According to GGA-PBE, In$_8$MnLu$_2$ (space group P4/mmm, No. 123) has a largest spin moment on one atom of 3.180 μB.

According to PBE+U, CrVSr$_2$O$_5$ (space group Ima2, No. 46) has a largest spin moment on one atom of 2.920 μB.

According to GGA-PBE, Y3MnNi5 intermetallic (space group R-3, #148) has a largest spin moment on one atom of 3.330 μB.

At the GGA-PBE level, Ag2CoAl (space group P3m1) (remark: doubtful) shows a largest spin moment on one atom of 1.150 μB.

At the GGA-PBEsol level, alpha-VSO5 (space group P4/n) (spins alternating (100) planes) shows a largest spin moment on one atom of 0.964 μB and an energy relative to the ferromagnetic start of 2.81 meV per V atom.

According to GGA-PBE, R-phase FeBiO$_3$ (+3.6% biaxial strain in the (0001) plane) has a largest spin moment on one atom of 3.908 μB. When unstrained FeBiO3 (R3c) is measured, the ordered moment is 3.8 μB (for Fe, approximate).

According to r²SCAN, NaMn3F7 (space group Imma) has a largest spin moment on one atom of 4.620 μB.

According to SCAN, CuAgEu$_2$P$_2$ (space group P-6m2, No. 187) has a largest spin moment on one atom of 6.604 μB.

At the GGA-PBE level, NaGdSSe (space group R3m) shows a largest spin moment on one atom of 6.929 μB.

At the GGA-PBEsol level, Fe3GaO6 (space group R3) (-1% biaxial strain in the (0001) plane) shows a largest spin moment on one atom of 3.962 μB.

At the GGA-PBE level, NiCr$_3$B$_6$ (space group Amm2, No. 38) shows a largest spin moment on one atom of 1.040 μB.

At the PBEsol+U level, Cr2S3 (space group R-3) (+2.4% uniaxial strain along [0001]) shows a largest spin moment on one atom of 3.021 μB. Measurements on unstrained Cr2S3 (β, R-3) find an ordered moment of 1.82 μB (for Cr, 4.2 K, Cr III site).

At the GGA-PBEsol level, M'-type TaDyO$_4$ (+2% biaxial strain in the (010) plane, other dimensions held) shows a largest spin moment on one atom of 4.840 μB, an energy relative to the unstrained cell of 11.77 meV/atom and a mean in-plane stress, positive in tension of 7.833 GPa.

At the GGA-PBEsol level, Ni$_3$TeO$_6$ (space group R3, No. 146) (+1% biaxial strain in the (0001) plane) shows a largest spin moment on one atom of 1.467 μB, an energy relative to the unstrained cell of 1.749 meV/atom and a mean in-plane stress, positive in tension of 2.936 GPa. Experiment gives unstrained Ni3TeO6 (R3) an ordered moment of 2.03 μB (for Ni, neutron powder diffraction).

According to GGA-PBEsol, VCsBr$_3$ (space group P6$_3$/mmc, No. 194) (+4.5% biaxial strain in the (10-10) plane) (remark: not the ground state) has a largest spin moment on one atom of 2.494 μB, an energy relative to the unstrained cell of 12.32 meV/atom and a mean in-plane stress, positive in tension of 1.301 GPa. Experimentally, unstrained VCsBr3 (P63/mmc) has an ordered moment of 1.87 μB (for V, at a low temperature, by neutron scattering).

According to LDA+U, FeMnLi$_2$O$_4$ (space group P2, No. 3) (+1.5% uniaxial strain along [010]) has a largest spin moment on one atom of 3.757 μB.

At the LAK level, Pb2FeNbO6 (space group Pmm2) (spins alternating (100) planes) shows a largest spin moment on one atom of 4.059 μB. Experiment gives PbFe0.5Nb0.5O3 (alloy, rhombohedral perovskite, R3) an ordered moment of 2.55 μB (polycrystal, for Fe, 4.2 K, neutron diffraction).

At the r²SCAN level, GaNiMnO$_4$ (space group Imma, No. 74) shows a largest spin moment on one atom of 4.110 μB.

At the GGA-PBE level, beta-V$_2$Mn$_2$O$_7$ shows a largest spin moment on one atom of 4.233 μB. Experiment gives V2Mn2O7 (alpha, triclinic, P-1) an ordered moment of 5.19 μB (single crystal, for Mn, 4 K, single-crystal neutron diffraction refinement).

According to GGA-PBEsol, KNaFeF4 (space group I4mm) has a largest spin moment on one atom of 3.235 μB.

At the revPBE level, MoZr$_2$HfO$_8$ (space group Pmm2, No. 25) shows a largest spin moment on one atom of 1.689 μB.

According to r²SCAN, Cr$_3$YNaO$_8$ (space group P3m1, No. 156) has a largest spin moment on one atom of 2.260 μB.

At the PBEsol+U level, SnNiLa$_2$O$_6$ (space group P2$_1$/c, No. 14) (spins ferromagnetic) shows a largest spin moment on one atom of 1.793 μB.

At the PBE+U level, NaSbMn$_2$O$_6$ (space group P4mm, No. 99) shows a largest spin moment on one atom of 3.220 μB.

According to HSE, CrBr$_2$ (space group P4$_2$/mnm, No. 136) has a largest spin moment on one atom of 3.760 μB.

According to HSEsol, NiBr$_2$ (space group P-3m1, No. 164) has a largest spin moment on one atom of 1.570 μB. Experimentally, NiBr2 (CdCl2 type, R-3m) has an ordered moment of 2 μB (for Ni).

According to PBE+U, K2Ag3FeO4 (space group Ibam) has a largest spin moment on one atom of 4.120 μB.

According to DFT-LDA, PtNiF$_6$ (space group R-3, No. 148) (+1.5% biaxial strain in the (0001) plane) has a largest spin moment on one atom of 1.537 μB, an energy relative to the unstrained cell of 0.685 meV/atom and a mean in-plane stress, positive in tension of 0.872 GPa.

According to PBE+U, VLi$_2$Na$_3$O$_4$ (space group Pmn2$_1$, No. 31) has a largest spin moment on one atom of 1.840 μB.

According to PBE0, NaCrP2S7 (space group C2) (+2.4% biaxial strain in the (001) plane) has a largest spin moment on one atom of 3.022 μB.

According to PBE+U, NiSr$_2$Si$_2$O$_7$ (space group P-42$_1$m, No. 113) has a largest spin moment on one atom of 1.710 μB.

At the GGA-PBE level, In$_6$NiCo$_2$La (space group Pmmn, No. 59) shows a largest spin moment on one atom of 1.080 μB.